DFT results

Crystal & Space group & Case & Theory & Remark & Computed minimum direct band gap [eV] & measured \\
\hline
YSc$_2$AlN$_4$ & C2/m & (100) biaxial strain, ε = +2% & SCAN & - & 1.757 & - \\
wurtzite InN & P6$_3$mc & - & HSEsol & - & 0.653 & band gap = 0.69 eV \\
Sc3In2N5 & R-3m & +1.5% biaxial strain in the (0001) plane & DFT (PBEsol) & - & 1.907 & - \\
SnZnS$_2$ & P-6m2 & constrained to the PbZnS$_2$ lattice & rev-vdW-DF2 & - & 1.205 & - \\
InAlO3 & R32 & - & GW (G0W0 from PBE) & - & 4.261 & - \\
MgBrI & P3m1 & +1.6% [11-20] uniaxial strain, lateral dimensions fixed & GW (G0W0 from PBE) & - & 4.837 & - \\
ordered Sn$_{0.5}$Ge$_{0.5}$O$_2$ & Cmmm & (001) biaxial strain, ε = +3% & HSE03 & - & 2.310 & - \\
ordered BaZr$_{0.5}$Ti$_{0.5}$O$_3$ & P4/mmm & (100) biaxial strain, ε = +2% & PBE0 & - & 4.371 & - \\
In2PAs & R3m & - & B3LYP+D3(BJ)-ATM & - & 1.167 & - \\
ordered Mo$_{0.5}$W$_{0.5}$Te$_2$ & P-6m2 & - & HSEsol & - & 1.228 & - \\
ordered W$_{0.5}$Mo$_{0.5}$S$_2$ & P-6m2 & - & optB88-vdW & - & 1.457 & W0.5Mo0.5S2 (alloy, P63/mmc): smallest direct gap = 1.92 eV (80 K, reflectance) \\
HfSSe & P3m1 & [11-20], [1-100] shear strain component = +3.6% & rev-vdW-DF2 & doubtful: the gap is so narrow that the bands may be crossed or inverted & 0.726 & - \\
CuPt-ordered GaP$_{0.5}$As$_{0.5}$ & - & - & B3LYP & - & 2.151 & GaP0.5As0.5 (alloy, F-43m): smallest direct gap = 2.04 eV (polycrystal, 1e+17 carriers per cm³, 300 K, electroreflectance) \\
TlAsF6 & R-3 & - & DFT-LDA & - & 3.590 & - \\
KLaTi2O6 & P4/mmm & - & HSE06 hybrid DFT & - & 3.513 & - \\
SnSi$_5$C$_6$ & P3m1 & (0001) biaxial strain, ε = +1.2% & HSE06@PBE & - & 3.580 & - \\